First-principles data

r2SCAN predicts that AlGa$_{2}$La (No. 63) has a volume of 21.9 Å³/atom.
r2SCAN+rVV10 gives SrBr$_{2}$·2H$_{2}$O (No. 12) a volume of 18.2 Å³/atom.
Experimentally, Ta3Ca2Na2O10 (I4/mmm) has a volume of 12.73 Å³/atom (diffraction). r2SCAN gives Ta$_{3}$Ca$_{2}$Na$_{2}$O$_{10}$ (No. 139) a volume of 13.0 Å³/atom.
r2SCAN gives Au$_{3}$PtCa$_{2}$Ge$_{4}$ (No. 115) a volume of 20.2 Å³/atom.